Q: What does WC give for a nanosheet of 1T-HfSe₂ in P3̄m1 (2 layers)?
A: The theoretical band gap is 0.48 eV.
In the lab, HfSe2 (P-3m1) shows a band gap of 1.13 eV (n-type).

Q: What does GGA-PBEsol give for Sn₂Li₇ in Cmmm?
A: The lattice constant a is 9.726 Å, the lattice constant b is 13.69 Å and the lattice constant c is 4.661 Å.
Experiment gives Sn2Li7 (Cmmm) a = 9.8, b = 13.8, c = 4.75 Å (diffraction, on the paper's own axes).

Q: What does GGA-PBEsol give for Cu(0 0 1) surface (7.1 Å film)?
A: The mean distance to the nearest neighbour is 2.498 Å, the distance between the film's outermost nuclei is 5.291 Å and the shortest distance between two atoms is 2.498 Å.

Task: estimate the GGA-PBEsol result for MgAuCa₆(1 0 0) surface in C2/m (17.7 Å film).
Answer: work function 1.55 eV

Q: What does DFT-LDA give for the (100) surface of YScAlN3 in C2/m (4.8 Å film)?
A: The work function is 3.48 eV.

Task: estimate the SevenNet-l3i5 (machine-learned potential) result for Rb₂SeBr₃Cl₃ in R3̄m (remark: doubtful: it includes the strain energy of another functional's geometry).
Answer: formation energy -1.07 eV/atom

Q: What does revPBE give for a Liᵢ[0] center in NbTaLi₂O₆ in R3 (40-atom cell) (remark: doubtful)?
A: The net spin moment of the cell is 0.048 μB and the largest spin moment on one atom is 0.012 μB.

Task: estimate the GGA-PBEsol result for HfO₂(1 0 0) surface in Pca2₁ (5.2 Å film).
Answer: mean distance to the nearest neighbour 1.993 Å, distance between the film's outermost nuclei 4.489 Å and shortest distance between two atoms 1.987 Å